Simulation summary

CdAuF5 (P-1), biaxial ε_∥ = -0.75%, (001) plane by GW (G0W0 from HSE06) => theoretical electronic band gap 6.68 eV
Ba6SiGeO2 (P4/mmm) by DFT-PBEsol => theoretical electronic band gap 0.00 eV
HfNbO4 (P-421m) by TPSS => theoretical electronic band gap 0.00 eV
In3AsSb2 (Cm), uniaxial strain ∥ [010]: +1.6% by DFT-HSE06 => theoretical electronic band gap 0.00 eV
Ni5Mn2Sb (I4/mmm) by DFT-HSE06 => theoretical electronic band gap 0.00 eV
Ag3Cu3P2S8 (P1) by DFT-PBEsol => theoretical electronic band gap 1.06 eV; vs expt.: Ag1.5Cu1.5PS4 (alloy, Pmn21): band gap 2.37 eV (diffuse reflectance)
AuGe4 (Ccce), biaxial ε_∥ = -1.2%, (010) plane by DFT-PBEsol => theoretical electronic band gap 0.00 eV
AuIn (Pnma), uniaxial strain ∥ [100]: +2.4% by DFT-HSE06 => theoretical electronic band gap 0.00 eV; vs expt.: unstrained AuIn (phase not stated): band gap 0 eV (a metal, no gap)
TiCuB (P-3m1), biaxial ε_∥ = +3%, (0001) plane by DFT-HSE06 => theoretical electronic band gap 0.00 eV
In5N2As2Sb (R3m), uniaxial strain ∥ [0001]: +1% by DFT-HSE06 => theoretical electronic band gap 0.00 eV
La2FePdGe4 (Amm2), in the ferromagnetic phase by DFT-PBEsol => theoretical electronic band gap 0.00 eV
LuTiTaO6 (P-31c) by MN15 => theoretical electronic band gap 6.85 eV